monoclinic MoTiNb2O8 (space group Cm, monoclinic) by HSE06+D3(BJ)-ATM (remark: not the ground state) => calculated energy band gap 0.0 eV
trigonal ordered Hf0.5Ti0.5Se2 (space group P-3m1, trigonal), [11-20] axis strained by +3%, remaining dimensions unchanged by r²SCAN+D3(BJ) => calculated energy band gap 0.2 eV
hexagonal ZrSiC2 (space group P6_3mc, hexagonal) by DFT (PBEsol) => hole effective mass (harmonic mean over directions) 0.201 m₀
PbRuO3Se (space group Amm2) by SevenNet-l3i5 (machine-learned potential) (remark: doubtful: it relaxed to a cell whose proportions differ from the given one's by over 8%) => V/N 16 Å³/atom
trigonal CdSe (space group P3_221, trigonal) by DFT (PBE) => G_VRH 18.14 GPa, E_VRH 46.59 GPa, stiffness matrix element C11 54.13 GPa, stiffness matrix element C12 18.77 GPa, stiffness matrix element C13 28.11 GPa, stiffness matrix element C33 73.11 GPa; vs measured: CdSe (P63mc): shear modulus = 15.3 GPa, Young's modulus = 50 GPa
rock-salt BaTe (space group Fm-3m, cubic) by DFT (PBE) => V/N 44 Å³/atom; vs measured: volume = 42.62 Å³/atom (diffraction)
HfGa2 (space group P6/mmm) by MACE-MPA-0 (machine-learned potential) => V/N 17 Å³/atom; vs measured: HfGa2 (I41/amd): volume = 17.36 Å³/atom (diffraction)
AlB2-type HfB2 (space group P6/mmm, hexagonal) by DFT (r2SCAN) => softest optical mode frequency at q = 0 (negative if unstable) 446.0 cm^-1
rhombohedral graphite (C) (space group R-3m, rhombohedral), initially R-3m, polymorph 2 by DFT (LDA) => total energy with respect to the R-3m structure (form 1) -4.36 meV per atom
cubic ReW3 (space group Pm-3n, cubic) by DFT (PBEsol) => V/N 16 Å³/atom
monoclinic ZrGeSi2O8 (space group C2, monoclinic), -4.5% biaxial strain parallel to (100), zero out-of-plane strain by HSE06@PBE => calculated energy band gap 6.3 eV
rhombohedral ordered AlP0.25As0.75 (space group R3m, rhombohedral) by DFT (LDA) => calculated minimum vertical band gap 2.079 eV
trigonal MoTaS2Se2 (space group P3m1, trigonal), external pressure of 3 GPa by PBE+D3(BJ) => density of states within about 0.2 eV of the Fermi energy 0.444 states/eV per atom
trigonal CoCuRu (space group P3m1, trigonal) by DFT (PBEsol) => ΔHf 0.2 eV atom⁻¹
trigonal ordered AlP0.5Sb0.5 (space group P3m1, trigonal) by DFT (PBEsol) => V/N 25 Å³/atom
trigonal Mo3Ti3C2N4 (space group P3m1, trigonal), in the unit cell of Hf3Mo3C2N4 by DFT (PBE) => density of states within about 0.4 eV of the Fermi energy 0.501 states/eV per atom
orthorhombic InNi2Sb (space group Pmm2, orthorhombic), external pressure of 4 GPa by PET-OMAD-S (machine-learned potential) => V/N 16 Å³/atom
orthorhombic MnNa2Cl4 (space group Pbam, orthorhombic), opposite spins on successive (010) layers by RPBE => V/N 25 Å³/atom; vs measured: MnNa2Cl4 (Pbam): volume = 22.66 Å³/atom (diffraction)
orthorhombic ordered GeS0.5Se0.5 (space group Pmn2_1, orthorhombic) by DFT (LDA) => calculated energy band gap 0.7 eV; vs measured: GeS0.5Se0.5 (alloy, Pnma): band gap = 1.38 eV (polarised absorption and photoreflectance)
tetragonal SnRuSr2O6 (space group I4/m, tetragonal), (001) plane strained biaxially by +1.6% by DFT (r2SCAN) => net magnetic moment μ 0.2 μB per atom
rhombohedral Mn2Te3 (space group R-3c, rhombohedral), +1.6% biaxial strain parallel to (0001), zero out-of-plane strain by DFT (PBEsol) => density of states within about 0.2 eV of the Fermi energy 0.721 states/eV per atom, maximum atom-resolved spin moment 2.963 Bohr magnetons, strain energy Es 2.960 meV per atom, avg. in-plane stress (+ = tension) 1.386 GPa
trigonal BPO4 (space group P3_121, trigonal), external pressure of 15 GPa by DFT (PBEsol) => lattice parameter a 4.262 angstrom, c 9.714 angstrom, density ρ 3.449 g/cm3, avg. NN distance rNN 1.460 angstrom, shortest interatomic distance involving B 1.442 angstrom; vs measured: BPO4 (high-pressure trigonal, quartz form, P3121): density = 3.05 g/cm³ (experimental density); BPO4 (low-quartz, P3121): a = 4.47, c = 9.93 Å (prepared under high pressure)
Zn4ZrSb2As2 (space group P4/mmm) by PET-OMAD-S (machine-learned potential) => V/N 22 Å³/atom
orthorhombic TiSnSr2O6 (space group Pmm2, orthorhombic) by DFT (r2SCAN) => V/N 13 Å³/atom